Calculated properties

Calculations on LiCrSe2 (space group R-3m) with HSE06 yield a hole mass (harmonic mean over directions) of 0.555 m_e and a largest spin moment on one atom of 3.159 μB.
With PBEsol, we obtain for NiSrTeO6 (space group P312, No. 149) a hole mass (harmonic mean over directions) of 3.232 m_e, a shear modulus (Hill average) of 50.98 GPa, a Young's modulus (Hill average) of 132.0 GPa, an elastic constant C11 of 226.0 GPa and an elastic constant C12 of 96.56 GPa.
Calculations on a Lu_Ru center in CsCl-type AlRu (sublattice concentration 1/16) with r²SCAN+SOC yield a density of states within about 0.4 eV of the Fermi level of 0.715 states/eV per atom.
Calculations on Ru2PtNi (space group R3m) with PBEsol yield a density of states within about 0.2 eV of the Fermi level of 1.268 states/eV per atom and a mean Fermi velocity of 3.667 10⁵ m/s.
Calculations on a neutral Te vacancy in TaW3Se6Te2 (space group P-6m2) (36-atom cell, from the pure elements) with LDA (remark: doubtful: it includes the strain energy of another functional's geometry) yield a formation energy of 2.62 eV.
With HSE06, we obtain for an Y2SiSe(11-20) slab (space group R-3m, No. 166) (thickness t = 10.1 Å) a computed band gap of 0.00 eV.
Calculations on the (11-20) surface of CrNbCN (space group R3m) (9.2 Å film) with r2SCAN (remark: doubtful) yield a surface energy of 2.82 J/m2.
With MS1, we obtain for a Cd_Al center (12-fold site) in Al5RhY (space group P4/mmm, No. 123) (5% Cd-doped) a density of states within about 0.4 eV of the Fermi level of 0.263 states/eV per atom.
Calculations on Co substituting for Ni (5-fold site) in ScNi2Ge3 (space group Fmmm) (1 in 8) with r2SCAN yield a lattice constant a of 5.581 Å, a lattice constant b of 5.580 Å, a lattice constant c of 23.84 Å, a mean distance from the doped site to its 5 nearest neighbours of 2.261 Å and a change in volume per atom of -0.042 %.
Calculations on Ge substituting for Ti (site 2 of 5) in HfTi5N4O6 (space group Cm) (1 in 15) with GW (G₀W₀@r²SCAN) yield a computed widest gap near the Fermi level of 3.078 eV and a computed gap between filled and empty levels of 3.078 eV.
Calculations on a Zr3Mg(10-10) slab (space group R-3m, No. 166) (thickness t = 9.1 Å) with r2SCAN yield a mean distance to the nearest neighbour of 3.022 Å, a distance between the film's outermost nuclei of 8.393 Å and a shortest distance between two atoms of 2.884 Å.
Calculations on a SnLiS2(10-10) slab (space group R-3m, No. 166) (thickness t = 8.7 Å) with HSE06 yield a computed smallest direct gap of 1.239 eV.
With PBEsol, we obtain for Pb substituting for Al in rhombohedral LaAlO3 (space group R-3c) (12.5% Pb) a net spin moment of the cell of 1 μB and a largest spin moment on one atom of 0.211 μB.
Calculations on demicheleite-(Cl) (BiSCl) with vdW-DF-C09 yield a volume of 24.9 Å³/atom. When it is measured, the volume is 25.79 Å³/atom (diffraction).
With r2SCAN, we obtain for a neutral Vac_Ni center (site 2 of 4) in Ni9HfSi2 (space group P4/mmm, No. 123) (48-atom simulation cell) a mean outward shift of the defect site's first shell of neighbours of -0.047 Å and a largest shift of a host atom of 0.124 Å.
Calculations on NpS (space group Fm-3m) with PBEsol+SOC yield a magnetic moment of 1.51 μB/atom.
Calculations on an Al_Pt center (next to 9 Cu and 3 Pt) in CuPt (space group Pmc21, No. 26) (sublattice concentration 1/12) with HSE06 yield a density of states within about 0.4 eV of the Fermi level of 0.362 states/eV per atom.
With GAM, we obtain for Mn2InScO6 (space group R3, No. 146) a largest spin moment on one atom of 4.264 μB.
Calculations on a neutral In_i center in In2Ru (space group P4/mmm, No. 123) (24-atom simulation cell) with r2SCAN yield a density of states within about 0.4 eV of the Fermi level of 0.501 states/eV per atom.
With PBEsol, we obtain for a Zn2CdS3(010) slab (space group Cc, No. 9) (thickness t = 17.6 Å) an ionization potential of 5.96 eV.
Calculations on Zn2Au4YMg (space group R-3m, No. 166) with HSE06 (remark: doubtful: it includes the strain energy of another functional's geometry) yield a formation energy of -0.54 eV/atom.
Calculations on an Al2PdPt2Zr3Mg(010) slab (space group Amm2, No. 38) (thickness t = 12.4 Å) with r2SCAN yield a mean distance to the nearest neighbour of 2.671 Å, a distance between the film's outermost nuclei of 10.87 Å and a shortest distance between two atoms of 2.534 Å.
With LDA, we obtain for an In7Pd2Sc(100) slab (space group I4/mmm, No. 139) (thickness t = 4.5 Å) a work function of 4.27 eV.
Calculations on a N_O center (4-fold site) in WHgO4 (space group C2/c, No. 15) (sublattice concentration 1/16) with HSE06 (remark: doubtful: it includes the strain energy of another functional's geometry) yield a substitution energy of 4.30 eV.
With vdW-DF3-opt2, we obtain for Ni12Pd2Ge7 (space group P-6, No. 174) a density of states within about 0.4 eV of the Fermi level of 0.437 states/eV per atom.
Calculations on an Au_Pt center (next to 8 Pt and 4 V) in Pt6VTi (space group P4/mmm, No. 123) (sublattice concentration 1/24) with PBEsol+DMFT yield a largest lasting moment of a d shell in the paramagnet of 1.739 μB and a largest instantaneous moment of a d shell of 2.387 μB.
Calculations on a neutral Vac_O center (site 1 of 4) in Ta5Ba2O9 (space group P4/mmm, No. 123) (32-atom simulation cell) with r2SCAN yield a mean outward shift of the defect site's first shell of neighbours of 0.004 Å and a largest shift of a host atom of 0.015 Å.
Calculations on a NbTi(110) slab (space group P4/mmm, No. 123) (thickness t = 12.1 Å) with HSE12 yield a density of states within about 0.2 eV of the Fermi level of 0.944 states/eV per atom.
With r2SCAN, we obtain for ordered InP0.75Sb0.25 (space group P1, No. 1) a computed gap between filled and empty levels of 0.181 eV.
With PBEsol, we obtain for a neutral Ta vacancy in Ta2RuSi2 (space group C2/m) (30-atom cell, from the pure elements) a formation energy of 2.84 eV.
Calculations on HfAgScSe4 (space group Imma, No. 74) with BLYP yield a computed band gap of 0.58 eV.
With r2SCAN, we obtain for Sc5SiSe4S (space group C2/m, No. 12) a volume of 21.6 Å³/atom.